C8H12Cu2O8P2 (P21/c): calculated and measured properties

Volume
- experiment: 9.40 Å³/atom (90 K, diffraction)
- calculated, r2SCAN+rVV10: 9.17 Å³/atom